Calculated properties

* ordered InAs<sub>0.5</sub>Sb<sub>0.5</sub> in P4/nmm, #129, P4/nmm before relaxation: LDA (remark: doubtful) density of electronic states g(E) within roughly 0.2 eV on either side of the Fermi level 0.344 states/eV per atom
* titanium tin zirconium sulfide (TiSnZrS<sub>6</sub>) in P-31c, #163: rev-vdW-DF2 ΔH<sub>f</sub> -1.16 eV/atom
* AlIrLi2 in I4/mmm: AM05 (remark: doubtful) density of electronic states g(E) within roughly 0.2 eV on either side of the Fermi level 0.439 states/eV per atom, ⟨v<sub>F</sub>⟩ 6.093 10⁵ m/s
* Pb4ZnSeTe4 in R3m: r²SCAN cell volume per atom 40.5 Å^3/atom
* zirconium nickel sulfide (Zr<sub>2</sub>NiS<sub>4</sub>) in Cm, #8, -3% [010] uniaxial strain: SevenNet-0 (machine-learned potential) ΔE vs. the undeformed cell 4.827 meV atom⁻¹, axial stress under uniaxial loading (tensile positive) -2.624 GPa
* barium germanide (Ba<sub>3</sub>Ge<sub>4</sub>) in Immm, #71, at p = 6 GPa: PET-OMAD-S (machine-learned potential) cell volume per atom 26.1 Å^3/atom; vs measured: Ba3Ge4 (Cmmm) at ambient pressure: volume 31.12 Å³/atom (diffraction)
* LuCuSn<sub>2</sub> intermetallic in P4/nmm, #129: r²SCAN ΔH<sub>f</sub> -0.40 eV/atom
* aluminum vanadium selenide (AlVSe<sub>4</sub>) in P2/m, #10, at the lattice parameters of AlTaSe<sub>4</sub>: optB88-vdW density of electronic states g(E) within roughly 0.2 eV on either side of the Fermi level 0.550 states/eV per atom, spin polarisation in the vicinity of the Fermi level 50.27 %, largest on-site spin moment 0.698 μB
* C8H6As2O2Te4 in P-1, at 1.5 GPa: r²SCAN+D3(BJ) crystal density 4.045 g/cc, average nearest-neighbor distance 1.462 Å, average of the 3 shortest interatomic distances from the As site 1.936 Å
* MoPt<sub>3</sub> intermetallic in Pmmm, #47: r²SCAN cell volume per atom 15.2 Å^3/atom
* Ge2SSe in Pmn21: HSE06@PBE computed E<sub>g</sub> 1.47 eV; vs measured: Ge2SSe (alloy, Pnma): band gap 1.38 eV (polarised absorption and photoreflectance)
* InTi<sub>4</sub>N<sub>2</sub>S in P-6m2, #187: HSEsol cell volume per atom 12.7 Å^3/atom
* yttrium scandium indium nitride (Y<sub>6</sub>ScInN<sub>8</sub>) in P2/m, #10, under biaxial strain of -1% in the (100) plane: HSE06 computed E<sub>g</sub> 1.45 eV
* AuIn<sub>2</sub>SnBi intermetallic in P3m1, #156, under biaxial strain of +3% in the (0001) plane: HSE06 computed E<sub>g</sub> 0.00 eV
* B1 ZnO, -1% [111] uniaxial strain: HSEsol CBM effective mass 0.22 m_e; vs measured: unstrained ZnO (wurtzite, P63mc): electron mass 0.28 m_e (isotropic)
* C<sub>4</sub>H<sub>9</sub>N<sub>5</sub> in C2/c, #15, under biaxial strain of -1% in the (001) plane: r²SCAN CBM effective mass 4.01 m_e
* 2H-CuScO<sub>2</sub> in P6<sub>3</sub>/mmc, #194: HSE06 a 3.229 Å, unit cell dimension c 11.40 Å, crystal density 4.532 g/cc, average nearest-neighbor distance 1.908 Å, minimum first-shell distance around Cu 1.837 Å, d<sub>max</sub> from Cu to its first coordination shell 1.837 Å; vs measured: a = 3.215, c = 11.386 Å (290 K, diffraction)
* MgPd<sub>2</sub>Ag intermetallic in Fm-3m, #225: rSCAN density of electronic states g(E) within roughly 0.2 eV on either side of the Fermi level 0.192 states/eV per atom, ⟨v<sub>F</sub>⟩ 9.953 10⁵ m/s
* cubic perovskite NbBaO<sub>3</sub>, at p = 6 GPa: vdW-DF3-opt2 cell volume per atom 13.4 Å^3/atom; vs measured: NbBaO3 (Pm-3m) at ambient pressure: volume 13.18 Å³/atom (diffraction)
* Na2InBiI6 in R3: MGGAC (remark: doubtful) CBM effective mass 0.83 m_e
* Ru<sub>2</sub>Co<sub>2</sub>Ag intermetallic in I4mm, #107: PBEsol cell volume per atom 12.7 Å^3/atom
* RhPt<sub>5</sub>Al<sub>4</sub> intermetallic in P4/mmm, #123: r²SCAN crystal density 13.70 g/cc, average nearest-neighbor distance 2.641 Å, a 2.843 Å, unit cell dimension c 17.79 Å, average of the 12 shortest interatomic distances from the Al site 2.717 Å
* lithium gold chloride (Li<sub>3</sub>AuCl<sub>4</sub>) in R3m, #160: WC CBM effective mass 0.64 m_e
* C2H12F6N6Ti in C2/m, at 2 GPa: r²SCAN+D3(BJ) (remark: doubtful: two programs disagree under rVV10) a 12.77 Å, unit-cell parameter b 7.250 Å
* manganese carbide (Mn<sub>5</sub>C<sub>3</sub>) in I4/mcm, #140: r²SCAN (remark: doubtful: a missing or small moment may come from starting with too little spin, or none) incompressibility 366 GPa
* IrCo<sub>6</sub>Pt<sub>5</sub> intermetallic in Cmmm, #65: PBEsol frequency of the lowest Γ-point optical mode (negative values denote imaginary frequencies) 87.09 cm⁻¹
* CeIrAl4Ga2 in P4/mmm: PBEsol (remark: without LO-TO splitting) highest-frequency Γ mode without LO–TO splitting 356 cm⁻¹
* 6H-SiC: SCAN computed smallest direct gap 3.553 eV; vs measured: SiC (3C, F-43m): smallest direct gap 6.0 eV (298 K)
* hafnium tantalum vanadium germanide (HfTaV<sub>2</sub>Ge<sub>2</sub>) in P4mm, #99: HSE06 incompressibility 190 GPa
* VCaRbI<sub>2</sub>Cl<sub>4</sub> in C2, #5, spin polarization neglected: B3LYP (remark: doubtful: it includes the strain energy of another functional's geometry) total energy referenced to the ferromagnetically initialised calculation 1803 meV per V atom
* C<sub>4</sub>H<sub>9</sub>Cl<sub>2</sub>F<sub>3</sub>O<sub>3</sub>PSeSb in P2<sub>1</sub>/c, #14, at the lattice parameters of C<sub>4</sub>H<sub>9</sub>Cl<sub>2</sub>F<sub>3</sub>O<sub>3</sub>PSSb: r²SCAN+D3(BJ)-ATM CBM effective mass 2.08 m_e
* Zr<sub>4</sub>LiC<sub>2</sub>Bi in P-6m2, #187: MACE-MPA-0 (machine-learned potential) ΔH<sub>f</sub> -0.54 eV/atom